Computed values

compound; space group; case; functional; remark; result; experimental value
In2SeS; P-3m1, no. 164; -; PBE+D3(BJ); -; atomic volume 27.8 Å³/atom; -
tetragonal rutile VO2; -; (001) facet, 5.7 Å thick film; PET-OMat-S (machine-learned potential); -; γ_surf 1.23 J/m2; -
In2NP; P3m1, no. 156; O substitutional on N, 1 of 9 replaced; PBE+D3(BJ); doubtful: it includes the strain energy of another functional's geometry; substitutional energy -2.42 eV; -
rock-salt CaO; Fm-3m, no. 225; -; PBEsol; -; "lattice parameter a 4.776 Å; D_calc 3.419 g/cm^3; mean nearest-neighbour (NN) spacing 2.388 Å; mean nearest-neighbour (NN) distance of oxygen for a coordination number of 6 2.388 Å"; a = 4.81 Å (cubic, powder, 298 K, X-ray diffraction), density 3.32 g/cm³ (lime, cubic)
SnGeS4; P-3m1, no. 164; -; rev-vdW-DF2; -; "lattice parameter a 3.563 Å; c-axis length 11.65 Å"; -
Rh3Te2; Cmcm, no. 63; (100) facet, 3.7 Å thick film; PBEsol; -; work function Φ 4.56 eV; -
Ga2NAs; R3m; (11-20) surface, 7.1 Å film; PBEsol; -; EA 4.41 eV; -
InSe; R3m; sheet, 2 layers; PBE+D3(BJ); -; average electron effective mass 0.15 m0; -
GeSiO4; P2_1/c, no. 14; (001) facet, 4.7 Å thick film; PBEsol+D3; -; EA 3.84 eV; -
MnFe2Pt4Ni5; P4mm, no. 99; -; PET-OMat-S (machine-learned potential); -; "Voigt–Reuss–Hill shear modulus 98.47 GPa; Young's modulus E in the Hill approximation 250.3 GPa; single-crystal elastic constant C11 279.8 GPa; single-crystal elastic constant C12 136.2 GPa; single-crystal elastic constant C13 142.0 GPa; single-crystal elastic constant C33 241.8 GPa"; -
Ba2H3NO6; P-62m, no. 189; -; PBEsol; -; "lattice parameter a 6.892 Å; c-axis length 3.758 Å"; a = 6.907, c = 3.803 Å (single crystal, single-crystal X-ray diffraction)
PbSnTe2; R-3m, no. 166; (11-20) facet, 4.5 Å thick film; WC; -; EA 3.54 eV; -
Cd3HgSTe2Se; Cm, no. 8; -; PET-OMat-S+D3(BJ) (machine-learned potential); -; "Voigt–Reuss–Hill shear modulus 13.25 GPa; Young's modulus E in the Hill approximation 35.93 GPa; highest Γ-point phonon frequency of the simulation cell 253.3 cm⁻¹; excess enthalpy over a mechanical mixture of R3m Cd3HgSTe3 and R3m Cd3HgSSe3 6.151 meV per atom; VRH Poisson's ratio 0.356; longitudinal wave velocity of the polycrystalline aggregate 3.114 km/s"; -
TiMoN; I41md; (110) surface, 5.9 Å film; r²SCAN+D3(BJ); -; work function Φ 3.47 eV; -
KSbS2; C2/c, no. 15; (001) facet, 5.9 Å thick film; PBEsol; -; E_vac − E_VBM 4.84 eV; -
Al5GaSb2As4; P3m1, no. 156; -; PBEsol; doubtful: the gap is so narrow that the bands may be inverted; average electron effective mass 0.07 m0; -
W2S3Se; Pmn2_1, no. 31; -; HSE06; -; computed energy band gap 1.39 eV; -
Ta2MoCo; Fm-3m, no. 225; -; rev-vdW-DF2; -; magnetization M 0.24 μ_B/atom; -
LiIr3; Imm2, no. 44; -; LDA; -; "density of states within about 0.2 eV of the Fermi energy 0.716 states/eV per atom; average Fermi velocity 4.347 10⁵ m/s"; -
In3GaAlP5; Imm2, no. 44; -; SevenNet-0 (machine-learned potential); without LO-TO splitting; highest Γ-point phonon frequency 387 cm⁻¹; -
ilmenite-type NiTiO3; -; (0001) facet, 4.5 Å thick film; PET-OMat-S (machine-learned potential); not the ground state; γ_surf 1.75 J/m2; -
chalcopyrite AgInS2; -; (110) facet, 4.1 Å thick film; PBEsol; -; γ_surf 0.35 J/m2; -
Sc2AlN3; I4/mmm; -; PBEsol; -; "lattice parameter a 3.099 Å; c-axis length 12.97 Å; D_calc 4.237 g/cm^3; mean nearest-neighbour (NN) spacing 2.092 Å; min. internuclear distance 2.071 Å"; -
trigonal Te; P3221; (0001) surface, 21.8 Å film; r²SCAN+rVV10; -; work function Φ 4.67 eV; Te (P3121): work function 4.73 eV (approximate, photoelectric threshold)